Computed values

When SnSb2Te4 (R-3m) is measured, the highest zone-centre phonon is 160.9 cm⁻¹ (Raman scattering). SnSb2Te4 (space group R-3m, No. 166) was studied in LDA (remark: without LO-TO splitting), where its highest optical phonon frequency at Γ equals 165 cm⁻¹.
TaWMoAs3 (space group R3, No. 146) was studied in PBEsol (remark: without LO-TO splitting), where its highest optical phonon frequency at Γ equals 278 cm⁻¹.
Within r2SCAN, In2Ge2S7 (space group Fd-3m) (remark: without LO-TO splitting) is found to have a highest optical phonon frequency at Γ of 390 cm⁻¹.
In experiments on Br (Cmce) at ambient pressure, the highest zone-centre phonon is 302 cm⁻¹ (Raman spectroscopy). Within r2SCAN+D3(BJ), Br (space group Fmmm) (at 2 GPa) (remark: without LO-TO splitting) is found to have a highest optical phonon frequency at Γ of 243 cm⁻¹.